With PBEsol, we obtain for Nb3Mo2Ru5 (P4/mmm) a volume per atom of 15.0 Å³/atom.
Calculations on MgCoAl4O8 (F-43m) with B1WC yield a largest local magnetic moment (spin contribution) of 2.634 μB.
With HSE06+D3(BJ), we obtain for NbSnS2Se2 (P-3m1) an electronic density of states near the Fermi level (within about 0.2 eV) of 0.277 states/eV per atom.
Calculations on Sn3Ge2Si (P3m1) ((0001)-plane biaxial strain: -0.75%) with PBEsol yield an electronic density of states near the Fermi level (within about 0.4 eV) of 0.170 states/eV per atom, an E_strain of 1.145 meV/atom and a mean in-plane normal stress in the tension-positive convention of -0.830 GPa.
With SevenNet-0 (machine-learned potential), we obtain for RuPdNi2B2 (Fmm2) ((010)-plane biaxial strain: -2.4%) a volume per atom of 10.2 Å³/atom.
With rev-vdW-DF2, we obtain for In3GaSe3S (R3m) (remark: without LO-TO splitting) an ω_max(Γ) of 265 cm-1.
With PBEsol, we obtain for Al2TaNbO8 (P2) a volume per atom of 10.0 Å³/atom.
Calculations on MnFe8Ni3 (Pmmm) (on the lattice of MnFe8Pd3) with SevenNet-0 (machine-learned potential) yield an isotropic shear modulus μ (Hill approximation) of 28.25 GPa, a Young's modulus (Voigt–Reuss–Hill average) of 77.15 GPa, a Poisson's ratio (Voigt–Reuss–Hill average) of 0.365, a longitudinal sound velocity v_l (polycrystalline) of 4.286 km s⁻¹, an aggregate shear-wave velocity V_S of 1.974 km s⁻¹ and a Debye temperature derived from elastic moduli of 282.1 K.
Calculations on Ag2InAsS4 (Aem2) with M06-SX (remark: doubtful: it includes the strain energy of another functional's geometry) yield a relative energy vs. I-4 ordering of -83.53 meV/atom.
With LDA, we obtain for urea (CH4N2O) (P-421m) a volume per atom of 8.1 Å³/atom. When it is measured, the volume is 9.37 Å³/atom (293 K, diffraction).
With HSE06, we obtain for NpMn2Ge2 (I4/mmm) (remark: not the ground state) an electronic density of states near the Fermi level (within about 0.2 eV) of 0.274 states/eV per atom, a spin polarization near E_F of -22.65 % and a largest local magnetic moment (spin contribution) of 4.087 μB.
With r²SCAN, we obtain for FeRh2Al (P4/mmm) (spins up-up-down) a magnetic moment of 0.41 μB/atom.